Task: estimate the PBE0@PBE result for the (11-20) surface of GaAl2PAs2 in P3m1 (4.0 Å film).
Answer: calculated electronic band gap 3.3 eV

Q: What does mBJ give for a phosphorus-on-oxygen substitution (site 1 of 3) in GeSi₃O₈ in Cmmm, no. 65 (sublattice concentration 1/16)?
A: The net spin magnetization integrated over the cell is 1 μ_B and the largest atomic spin magnetic moment is 0.529 μ_B.

Task: estimate the PBEsol result for the (110) surface of NbNO in I41md (4.2 Å film).
Answer: E_vac − E_VBM 5.6 eV

Measurements on Ge2SSe (alloy, Pnma) find an ionisation energy of 5.6 eV (XPS).
Q: What does rev-vdW-DF2 give for a sheet of Ge2SSe in P21/m (1 layer)?
A: The E_vac − E_VBM is 4.8 eV.

Task: estimate the PBEsol result for Ga₂B₄GeP₅ in P3m1, no. 156 (long dopant–dopant distance) (remark: doubtful).
Answer: E_int of the pair (< 0 for attraction) -0.203 eV

Task: estimate the LDA result for a (001) surface slab of molybdenum digermanide (MoGe₂) (thickness ≈ 12 Å, As substituted for the outermost Ge).
Answer: density of states within about 0.2 eV of the Fermi energy 0.793 states/eV per atom

Task: estimate the rSCAN result for a neutral selenium vacancy in Pb₃SnSSe₂Te in Pmmm, no. 47 (32-atom supercell, referenced to the pure elements) (remark: doubtful: it includes the strain energy of another functional's geometry).
Answer: defect formation energy 2.3 eV

Q: What does HSE06@PBE give for a sheet of As2Se3 in C2/m (2 layers)?
A: The conduction band minimum below the vacuum level is 4.2 eV.

Q: What does WC give for the (110) surface plane of manganese (Mn) in Fm3̄m, no. 225 (8.7 Å thick film) (remark: doubtful: it includes the strain energy of another functional's geometry)?
A: The surface energy γ is 3.3 J/m2.

Q: What does PBEsol give for a (001) surface slab of TiRuSi (titanium ruthenium silicide) (thickness ≈ 7 Å, indices referred to the ordered cell)?
A: The density of states within about 0.2 eV of the Fermi energy is 0.996 states/eV per atom.

As measured, Fe (Im-3m) has an ordered moment of 2.2 μB (for Fe, neutron scattering).
Q: What does PBEsol give for α-iron?
A: The density of states within about 0.2 eV of the Fermi energy is 0.960 states/eV per atom, the Fermi velocity averaged over the Fermi surface is 3.987 10⁵ m/s, the DOS spin polarization near E_F is 47.42 % and the largest atomic spin magnetic moment is 2.185 μ_B.

When NiAs (P63/mmc) is measured, the formation enthalpy is -72 kJ/mol (hexagonal, 298 K).
Task: estimate the SevenNet-0 (machine-learned potential) result for nickeline (NiAs) in P63/mmc.
Answer: formation enthalpy -0.3 eV per atom

Task: estimate the PBEsol result for SnSi₇Ge₈ in Pm, no. 6.
Answer: a 6.865 Å, b lattice parameter 3.968 Å and length of lattice vector c 13.15 Å

Q: What does PBE give for a beta-cobalt aluminide(110) slab (12.0 Å thick film)?
A: The workfunction is 5.0 eV.

Q: What does PBE+D3(BJ) give for an ultrathin sheet of ZrSSe in P3m1, no. 156 (3-layer stack) (remark: doubtful)?
A: The E_vac − E_VBM is 5.7 eV.

Q: What does PBEsol give for the Rh-Cu-Al compound RhCuAl₄ in I422, no. 97?
A: The volume per atom is 15 Å^3/atom.